tetragonal FePt3 [#123] / r2SCAN-L / mean atomic volume: 14.9 Å^3/atom; vs lab value: FePt3 (Pm-3m): volume 14.42 Å³/atom (diffraction)
rhombohedral Cs2MgC2O6 [#166] / PBEsol0 (remark: doubtful: it relaxed to a cell whose proportions differ from the given one's by over 8%) / mean atomic volume: 15.3 Å^3/atom